## YZr4TiGe4 (space group P4/m)
DFT (PBEsol) results
C33: 182.0 GPa
C44: 90.31 GPa
VRH Poisson's ratio: 0.245
longitudinal sound speed in the polycrystalline material: 5.675 km s⁻¹
polycrystalline shear wave velocity: 3.300 km s⁻¹
ΘD (elastic): 408.1 K

## tetragonal HfNi2Si2 (space group I4/mmm), ε_[100] = -0.75%, uniaxial
vdW-DF2 results
mean density of states in a window of roughly ±0.2 eV centred on EF: 0.542 states/eV per atom
strain energy per atom: 0.394 meV atom⁻¹
uniaxial normal stress (compression negative): -1.022 GPa

## hexagonal RbTiBr3 (space group P63/mmc), -2.4% biaxial strain parallel to (11-20), zero out-of-plane strain
r2SCAN meta-GGA results
mean density of states in a window of roughly ±0.2 eV centred on EF: 0.429 states/eV per atom

## triclinic C10H6Se2 (space group P-1)
rVV10 results
mh* (harmonic average over directions): 1.882 m_0

## trigonal Ti2Mn4Al3 (space group P-3m1)
PET-OMat-S (machine-learned potential) results
lowest ω_opt(Γ) (< 0 if imaginary): 138.4 cm⁻¹

## Na2Bi2O2SSe (space group P4mm)
TASK results
mh* (harmonic average over directions): 0.801 m_0

## trigonal Ti3Si5C8 (space group P3m1)
MACE-MPA-0 (machine-learned potential) results
remark: without LO-TO splitting
highest Γ-point phonon frequency: 771 cm⁻¹

## trigonal RbCrS2O8 (space group P-3)
vdW-DF2 results
volume: 14.5 Å³ per atom

## hexagonal Ta3ReS8 (space group P-6m2), +4.5% biaxial strain parallel to (0001), zero out-of-plane strain
r2SCAN+D3(BJ) results
average nearest-neighbor distance: 2.486 Å
shortest Ta–neighbor distance in the first coordination shell: 2.498 Å
longest Ta bond length in the first coordination shell: 2.508 Å

## cubic HgIn2O4 (space group Fd-3m)
HSEsol results
calculated direct gap Eg,dir: 1.601 eV

## orthorhombic MgCd7SeTe7 (space group Pmm2)
HSE06 hybrid DFT results
calculated electronic band gap: 1.61 eV

## rock-salt ZnO (space group Fm-3m)
rev-vdW-DF2 results
calculated density: 6.764 g/cm3
average nearest-neighbor distance: 2.154 Å
lattice parameter a: 4.307 Å
average nearest-neighbor distance at the 2-coordinate Zn site: 2.154 Å
experiment: density = 6.91 g/cm³ (rock salt), a = 4.28 Å (powder, energy-dispersive synchrotron X-ray diffraction)

## tetragonal YScGa6 (space group P4/mmm)
HSE12s results
calculated electronic band gap: 0.00 eV

## hexagonal WC
MACE-MPA-0 (machine-learned potential) results
volume: 10.2 Å³ per atom
experiment: volume = 10.32 Å³/atom (diffraction)

## tetragonal K2ScAlF4Cl4 (space group I4/mmm)
PET-MAD-S 1.6 (machine-learned potential) results
arithmetic mean of the Voigt and Reuss shear moduli: 25.15 GPa
Hill-averaged Young's modulus: 64.87 GPa
C11: 94.96 GPa
C12: 62.41 GPa
C13: 19.31 GPa
C33: 82.51 GPa

## tetragonal Ba2AgCd4Al3 (space group P-4m2)
PBEsol+D3(BJ) results
mean density of states in a window of roughly ±0.2 eV centred on EF: 0.526 states/eV per atom

## cubic Mg2FeH6 (space group Fm-3m)
HSE06 hybrid DFT results
calculated direct gap Eg,dir: 4.244 eV

## monoclinic In3GaV4O16 (space group C2)
r2SCAN meta-GGA results
mh* (harmonic average over directions): 1.275 m_0

## tetragonal Sr3Tl (space group P4/mmm), at the lattice parameters of Sr3Al
PET-OMat-S (machine-learned potential) results
arithmetic mean of the Voigt and Reuss shear moduli: 11.19 GPa
Hill-averaged Young's modulus: 27.64 GPa
C11: 34.67 GPa
C12: 6.68 GPa
C13: 11.52 GPa
C33: 27.48 GPa

## monoclinic Pd5Cu3 (space group C2/m)
rev-vdW-DF2 results
remark: doubtful: it includes the strain energy of another functional's geometry
relative energy vs. the P4/mmm polymorph: 83.00 meV atom⁻¹

## tetragonal Y2PdCu3Ga4 (space group P-4m2)
PET-OMat-S (machine-learned potential) results
bulk modulus K: 93 GPa

## LiAlSe2 (space group I-42d)
DFT (PBEsol) results
remark: doubtful
lattice parameter c: 10.69 Å

## TaPtS4 (space group P2/m), on the lattice of TaPtSe4
DFT-LDA results
calculated electronic band gap: 0.00 eV

## cubic Mg6GeO8 (space group Fm-3m), (001) biaxial strain, ε = -0.8%
MACE-MPA-0 (machine-learned potential) results
volume: 10.1 Å³ per atom